Simulation summary

r2SCAN predicts that OsFeTcGe in #216 has an average volume per atom of 13.4 Å3/atom.

r2SCAN gives Li8TiS6 in P63cm an average volume per atom of 18.2 Å3/atom.

r²SCAN+rVV10 gives Tl9Te7 in #87 an average volume per atom of 32.0 Å3/atom.

vdW-DF3-opt2 predicts that ZnBeNa2P2 in #72 has an average volume per atom of 17.0 Å3/atom.

PBEsol predicts that YFe2SiC in Cmcm has an average volume per atom of 12.7 Å3/atom.

r2SCAN predicts that ZrBa2Si2O8 in #100 has an average volume per atom of 15.3 Å3/atom.

r2SCAN gives Na2PtF6 (sodium hexafluoroplatinate(IV)) in #150 an average volume per atom of 14.2 Å3/atom.

r2SCAN gives Na3BP2 in #14 an average volume per atom of 22.7 Å3/atom. In the lab, it shows a volume of 23.12 Å³/atom (diffraction).

r2SCAN gives PbBaO2 in #15 an average volume per atom of 20.0 Å3/atom.

r2SCAN predicts that BaBe2(PO4)2 in C2/c has an average volume per atom of 13.1 Å3/atom.

HSE06 gives Zn2HgS3 in #36 an average volume per atom of 21.8 Å3/atom.

r2SCAN gives IrMoSi in #62 an average volume per atom of 14.2 Å3/atom.